Formula  Space group  Functional  Remark  Volume [A^3/atom]  measured
Bi₂STeCl₂  Cm  r²SCAN+D3(BJ)  -  30.5  -
AuLi₄  I4/m  MACE-MPA-0 (machine-learned potential)  -  16.4  -
AsSeCl  C2/m  HSE06+D3  -  25.3  -
AgAl7  R-3m  r2SCAN  -  16.1  -
Zn₃CdHg₂O₆  Cm  PBEsol  -  12.8  -
Ni₂V₂O₇  C2/c  PBEsol  not the ground state  12.8  Ni2V2O7 (P21/c): volume = 11.33 Å³/atom (diffraction)
ordered Ta₂.₅Nb₁.₅N₃  C2/m  r2SCAN  -  11.8  -
CuPtCo₂O₄  P2/m  PET-OMAD-S (machine-learned potential)  -  9.8  -
TiMn2Cd  P4/mmm  PBEsol  doubtful  14.4  -
TaSi₂  I4/mmm  PET-OMat-S (machine-learned potential)  -  14.8  TaSi2 (P6422): volume = 14.47 Å³/atom (diffraction)
MgCu₆Al  Amm2  PET-OMAD-S (machine-learned potential)  -  12.4  -
pyrite-type PdS₂  Pa3̄  r2SCAN  -  17.3  PdS2 (Pbca): volume = 18.99 Å³/atom (diffraction)
ordered Si₀.₂₅Ge₀.₇₅O₂  Cc  r2SCAN  -  12.8  -
Sr2CaGeTe4  P2/m  PBEsol  -  32.4  -
CaPt₆B₂  P6/mmm  PET-OMat-S (machine-learned potential)  -  16.7  -
Au₃InBiSb  Amm2  PBEsol  -  23.4  -
BiInS₃  Cm  HSE06+D3(BJ)  -  23.0  -
orthorhombic FeS₂  -  HSE03  -  13.6  volume = 13.61 Å³/atom (diffraction)
Sr₂Ni₂As₂N  P1̄  r2SCAN  -  18.9  -
Fe2Co5Ni5  C2/m  PBEsol  -  10.5  -
HfNbCoSi₂  C2/m  HSE06  -  14.6  -
Zr₄CoGa  P4/mcc  PET-OMat-S (machine-learned potential)  -  19.5  -
ZrRuAl  Cmcm  PET-MAD-S 1.6 (machine-learned potential)  -  17.2  -
ordered Hf₀.₂₅Zr₁.₇₅N₂O  Imm2  HSE06  -  17.6  -